Computed values

Formula  Symmetry  System  Functional  Calculated energy gap [eV]  experimental value
epsilon-Ti2N  No. 136  -  RPBE  0.00  -
GaP  -  (110) surface slab, thickness: approx. 10 Å  HSE06@PBE  1.58  -
Ca2PI  No. 166  -  GLLB-SC  3.36  -
BN  No. 216  -  r²SCAN+D3(BJ)  4.98  band gap 6.2 eV (zinc blende, soft x-ray emission spectroscopy)
(10-10)-oriented 2H-AlN surface  -  13.5-Å-thick slab  HSE06@PBE  3.93  bulk AlN (wurtzite, P63mc): band gap 6.2 eV (298 K)
CaMoO4  -  (001) surface slab, around 8 angstroms thick, outermost oxygen swapped out for selenium  DFT-PBE  0.75  -
(11-20)-oriented Al2NP surface  No. 156  7.0-Å-thick slab  DFT-r2SCAN  1.96  -
(010)-oriented HfPtSi2 surface  No. 31  22.8-Å-thick slab  DFT-PBEsol  0.00  -
(010)-oriented ordered Sn0.5Si0.5O2 surface  No. 65  9.8-Å-thick slab  HSE06@PBE  2.89  -
wurtzite CdTe  P63mc  (10-10) surface, 4.0 Å film  HSE06@PBE  2.37  CdTe (P63mc): band gap 1.47 eV (film, UV-Vis absorption)
cadmoselite (CdSe)  -  (10-10)-oriented surface, 18.6-Å-thick slab  DFT-PBEsol  0.92  bulk CdSe (wurtzite, P63mc): band gap 1.73 eV (at Γ)
(11-20)-oriented GaAl2As3 surface  No. 156  4.0-Å-thick slab  HSE06@PBE  2.48  -
ordered Sn1.5Ge1.5N4  No. 6  -  HSEsol  2.00  -
(0001)-oriented quartz-type GeO2 surface  -  7.6-Å-thick slab  DFT-HSE06  4.43  bulk GeO2 (hexagonal, quartz type, P3121): band gap 6.6 eV
CdZnAlGa3O8  No. 8  -  RPBE  1.23  -
(11-20)-oriented Ga2NP surface  No. 156  3.6-Å-thick slab  DFT (LDA)  2.20  -
In2Al2P3As  No. 35  -  DFT-r2SCAN  1.62  -
CoAuAgGa  P4mm  (110) surface, 6.1 Å film  vdW-DF-C09  0.00  -
In4Ga4SeS3Te4  -  2D slab  HSE06@PBE  2.18  -
LaYRu6B4  No. 191  -  DFT-r2SCAN  0.00  -
(0001)-oriented alpha-quartz SiO2 surface  -  5.5-Å-thick slab  PBE0@PBE  6.28  bulk SiO2 (quartz, P3121): band gap 9.0 eV (approximate)
(11-20)-oriented ordered Mg0.5Cd0.5Se surface  No. 156  4.3-Å-thick slab  HSE06@PBE  3.38  -
ordered Ga0.5Al0.5N  No. 31  -  GW (G0W0@PBE)  4.37  -
galena (PbS)  -  (001)-oriented surface, 12.0-Å-thick slab  DFT-HSE06  1.92  bulk PbS (Fm-3m): band gap 0.4 eV (298 K)